DFT results

Crystal & Symmetry & Case & expt. & Method & Remark & Result \\
\hline
ordered W$_{0.8}$Mo$_{0.2}$N & Cm & at 12 GPa & - & PBE & - & mean atomic volume 10 A^3/atom \\
PbSiCl$_6$ & C2 & -1.2% uniaxial strain along [100] & - & RPBE+D3 & - & directionally averaged hole effective mass (harmonic mean) 2.506 m_0 \\
Ge$_{11}$C & Cm & - & - & PBE & - & crystallographic density D$_x$ 5.140 g/cm3; ⟨d$_{NN}$⟩ 2.333 Å; a-axis length 20.50 Å; lattice parameter b 3.953 Å; unit-cell parameter c 6.855 Å; β (conventional cell) 109.3 deg \\
ordered GeSe$_{0.375}$Te$_{0.625}$ & Cm & +1.5% biaxial strain in the (001) plane & - & r2SCAN & - & maximum first-shell bond length around selenium 3.347 Å; strain perpendicular to the (001) plane -1.212 % \\
zinc-blende CdS & F-43m & - & volume 24.81 Å³/atom (diffraction) & PBE+D3(BJ) & - & mean atomic volume 25 A^3/atom \\
magnesia (MgO) & - & - & - & SevenNet-0 (machine-learned potential) & - & ω$_{max}$(Γ) of the simulation cell 522.0 cm^-1 \\
TlO$_4$Cl & F$\bar{4}$3m & +3% biaxial strain in the (001) plane & - & PBE & - & elastic strain energy 1.201 meV per atom; average in-plane normal stress (+ tensile, − compressive) 0.419 GPa \\
PtTe & R$\bar{3}$m & -2.4% biaxial strain in the (10-10) plane & - & r²SCAN+D3(BJ) & - & mean density of states in a window of roughly ±0.2 eV centred on E$_F$ 0.444 states/eV per atom; avg. Fermi velocity v$_F$ 8.554 10⁵ m/s; elastic strain energy 8.371 meV per atom; average in-plane normal stress (+ tensile, − compressive) -2.401 GPa \\
CoNiAl$_2$ & P4/mmm & +1.2% biaxial strain in the (100) plane & - & PBEsol & - & mean atomic volume 12 A^3/atom \\
VN & Fm-3m & - & volume 8.77 Å³/atom (diffraction) & PBE & - & mean atomic volume 9 A^3/atom \\
Ti$_3$VB$_4$ & Pm & +1% biaxial strain in the (001) plane & - & PET-MAD-S 1.6 (machine-learned potential) & - & elastic strain energy 2.470 meV per atom; average in-plane normal stress (+ tensile, − compressive) 3.943 GPa \\
MnFe4Co2 & Fmm2 & - & - & MACE-MPA-0 (machine-learned potential) & - & formation energy 0.0 eV/atom \\
SrHfTa$_2$O$_8$ & Cm & -1.5% biaxial strain in the (001) plane & - & PBEsol & - & a-axis length 14.85 Å; lattice parameter b 3.807 Å; unit-cell parameter c 5.587 Å; crystallographic density D$_x$ 7.980 g/cm3; ⟨d$_{NN}$⟩ 1.982 Å; shortest center-to-vertex distance in the O coordination polyhedron 1.868 Å \\
ordered MoS$_{0.25}$Se$_{1.75}$ & Pm & -1.5% biaxial strain in the (001) plane & - & r²SCAN+D3(BJ) & - & mean atomic volume 20 A^3/atom \\
ScGaAlN$_3$ & Imm2 & - & - & revPBE & - & formation energy -0.8 eV/atom \\
SnSSe & Cm & +0.8% biaxial strain in the (001) plane & - & PBE+D3(BJ) & - & m$_e$* 0.40 m_0 \\
RuCoNiSi6 & P3m1 & - & - & r²SCAN+rVV10 & - & mean density of states in a window of roughly ±0.2 eV centred on E$_F$ 0.295 states/eV per atom \\
HAlO$_2$ & Pmn2$_1$ & - & HAlO2 (boehmite, orthorhombic, Cmc21): highest zone-centre phonon 3290 cm⁻¹ (powder, 300 K, FTIR) & MACE-MPA-0 (machine-learned potential) & without LO-TO splitting & highest phonon wavenumber at q = 0 (without LO–TO splitting) 2353 cm^-1 \\
Mg$_3$CdZn$_2$O$_6$ & P3m1 & -0.5% uniaxial strain along [11-20] & - & PBE & - & mean atomic volume 13 A^3/atom \\
Mg$_2$TiGeO$_6$ & R3 & +2.4% biaxial strain in the (0001) plane & - & RPBE & - & mean atomic volume 11 A^3/atom \\
Co$_2$Pt$_2$GaGe & P$\bar{6}$m2 & - & - & MACE-MPA-0 (machine-learned potential) & - & formation energy -0.2 eV/atom \\
VSe2 & P-3m1 & - & - & LDA & - & mean atomic volume 18 A^3/atom \\
ordered Ga$_{0.75}$Al$_{0.25}$P$_{0.75}$Sb$_{0.25}$ & Amm2 & - & - & r2SCAN & - & aggregate shear-wave velocity V$_S$ 3.371 km/s; Debye temperature (elastic) 394.8 K \\
NbBi & I4$_1$md & -1.6% biaxial strain in the (001) plane & - & PBE & - & strain perpendicular to the (001) plane 2.469 % \\
Co$_2$Cu & P4/mmm & - & - & SevenNet-l3i5 (machine-learned potential) & - & lowest Γ-point phonon frequency excluding acoustic modes (imaginary reported as negative) -116.4 cm^-1 \\
ZrTiO4 & Pmmm & - & - & PET-MAD-S 1.6 (machine-learned potential) & - & mean atomic volume 12 A^3/atom \\
In$_2$AuSb$_3$ & P$\bar{3}$m1 & - & - & r²SCAN+SOC & - & calculated E$_{gap}$ 0.0 eV \\
Ga$_5$AlAs$_6$ & Cm & +1% biaxial strain in the (001) plane, other dimensions held & - & HSE06@PBE & - & calculated E$_{gap}$ 1.1 eV \\
ordered W$_{0.25}$Mo$_{0.75}$S$_2$ & Pmm2 & +1.5% biaxial strain in the (010) plane & - & SCAN & - & calculated E$_{gap}$ 0.7 eV \\
β-cuprous chloride & - & - & CuCl (F-43m): hole mass 2 m_e & GFN1-xTB (tight binding) & - & directionally averaged hole effective mass (harmonic mean) 2.658 m_0 \\
Fe4Co3Pd & Im-3m & +3.6% shear strain between [001] and [110] & - & LDA & - & mean density of states in a window of roughly ±0.2 eV centred on E$_F$ 1.105 states/eV per atom; spin polarization P close to the Fermi level -72.84 %; maximum site-projected spin moment 2.698 Bohr magnetons; elastic strain energy 6.347 meV per atom; shearing stress (τ) 5.086 GPa \\
Ti$_2$Nb$_2$CN$_3$ & Pmmm & +1% uniaxial strain along [010] & - & PET-OMAD-S (machine-learned potential) & - & mean atomic volume 10 A^3/atom \\